| Crystal | Symmetry | Case | Theory | Remark | Result | observed |
|---|---|---|---|---|---|---|
| orthorhombic La3 Nb1 O7 | Pnma | +2.4% biaxial strain in the (100) plane | HSE06 | doubtful | effective mass of electrons 1.53 m0 | - |
| tetragonal Co1 Ni5 Si3 | I4̄m2 | - | LDA | doubtful: it includes the strain energy of another functional's geometry | ΔEf -0.41 eV/atom | - |
| rhombohedral Co3 Cu1 Mo3 | R3m | at 4 GPa | r²SCAN | - | calculated Eg 0.00 eV | - |
| tetragonal Ga1 Sb1 | I4̄m2 | - | PET-MAD-S 1.6 (machine-learned potential) | - | B0 59 GPa | Ga1 Sb1 (zincblende, F-43m): bulk modulus 57 GPa |
| tetragonal Fe1 La2 P3 Rh4 | P4̄m2 | - | r²SCAN | - | B0 160 GPa | - |
| wurtzite-derived Mg₂PN₃ | - | -1.2% biaxial strain in the (100) plane | HSE06 | - | effective mass of electrons 0.41 m0 | - |
| monoclinic C₃H₆S | P2₁/c | - | mTASK | doubtful | hole eff. mass (directional harmonic avg.) 8.263 m0 | - |
| cubic Al2 In6 O1 | Fm3̄m | - | PET-OMat-S (machine-learned potential) | - | frequency of the lowest Γ-point optical mode (negative values denote imaginary frequencies) -81.99 cm^-1 | - |
| cubic Hf1 K1 O6 Ti1 Y1 | F4̄3m | - | HSE06 | - | calculated minimum vertical band gap 3.790 eV | - |
| bcc Sb | - | - | r2SCAN+SOC | - | calculated Eg 0.00 eV | Sb (amorphous): band gap 0.1 eV |
| monoclinic Ni7 Pt5 | Cm | - | EAM (force field) | - | frequency of the lowest Γ-point optical mode (negative values denote imaginary frequencies) 86.47 cm^-1 | - |
| monoclinic H8 Sn1 Sr2 | C2/m | - | HSE06 | - | strong optical absorption onset E_onset at 10 μm⁻¹ 4.415 eV; reflectance (589 nm) 10.28 %; n at 589 nm 1.944; optical extinction coefficient at a wavelength of 589 nm 0.000; n at 193 nm 2.311; optical extinction coefficient at a wavelength of 193 nm 1.176 | - |
| tetragonal Al3 Co2 Cu2 | I4mm | - | PET-OMat-S (machine-learned potential) | - | modulus of rigidity (Hill average) 58.42 GPa; E_Hill 154.5 GPa; C11 183.3 GPa; C12 122.7 GPa; C13 133.4 GPa; C33 160.1 GPa | - |
| orthorhombic Pt4 Rh1 V3 | Amm2 | at 12 GPa | r²SCAN | - | density of electronic states g(E) within roughly 0.2 eV on either side of the Fermi level 0.934 states/eV per atom | - |
| orthorhombic Ni4 O9 P2 | Pnma | - | PBEsol | doubtful | frequency of the lowest Γ-point optical mode (negative values denote imaginary frequencies) -657.4 cm^-1 | - |
| monoclinic ordered In₀.₂₅Al₀.₇₅N | Pm | +2% biaxial strain in the (001) plane | r²SCAN | - | mean atomic volume 11.9 Å³/atom | - |
| stannite Cu2ZnGeSe4 | I-42m | +3% uniaxial strain along [110] | GAM | - | mean atomic volume 24.4 Å³/atom | unstrained Cu2ZnGeSe4 (I-42m): volume 21.73 Å³/atom (diffraction) |
| hexagonal Co3 Ni1 | P6₃/mmc | -0.8% uniaxial strain along [1-100] | PBEsol | - | density of electronic states g(E) within roughly 0.2 eV on either side of the Fermi level 0.675 states/eV per atom; spin polarisation in the vicinity of the Fermi level -53.48 %; max. atomic spin moment ms 1.616 Bohr magnetons; energy relative to the unstrained structure 0.660 meV atom⁻¹; uniaxial normal stress (compression negative) -2.653 GPa | - |
| BaMn2N3 | Cmcm | - | LAK | - | density of electronic states g(E) within roughly 0.4 eV on either side of the Fermi level 0.504 states/eV per atom | - |
| Cs4Mg2Cd2Sb3As | Fmm2 | at 1.5 GPa | MS-B86bl | - | effective mass of electrons 0.20 m0 | - |
| Sn2Ta2O7 | C2/m | - | r²SCAN | - | a-axis length 8.146 Å; lattice constant b 6.885 Å; unit-cell edge length c 5.492 Å; ρ 7.681 g/cm³; average nearest-neighbour interatomic distance 1.951 Å; β angle of the conventional unit cell 93.03 ° | Sn2Ta2O7 (sukulaite, Fd-3m): density 8.33 g/cm³ (synthetic) |
| orthorhombic Al4 Co4 Ta1 Ti3 | Pmm2 | +1% biaxial strain in the (001) plane | r²SCAN | - | density of electronic states g(E) within roughly 0.4 eV on either side of the Fermi level 0.946 states/eV per atom; energy relative to the unstrained structure 1.794 meV atom⁻¹; avg. in-plane stress (+ = tension) 1.922 GPa | - |
| rhombohedral F6 Pb1 Rh1 | R3̄ | - | BEEF-vdW | - | total magnetic moment per atom 0.12 μB/atom | - |
| trigonal C1 Ga1 Hf1 Zr1 | P3m1 | - | r²SCAN | - | mean atomic volume 16.6 Å³/atom | - |